Calculated properties

When half-Heusler TiNiSb is calculated with r2SCAN+rVV10, the volume is 17 Å³ per atom. Experimentally, TiNiSb (F-43m) has a volume of 16.92 Å³/atom (diffraction).
When NC|Si4|H at −0.48% strain with 25×10¹² holes per cm² is calculated with VASP (PBE, rigid bands), the Stark shift of the gap is 1 meV, the gate voltage is -5.86 V and the capacitance-equivalent thickness is 1.76 nm.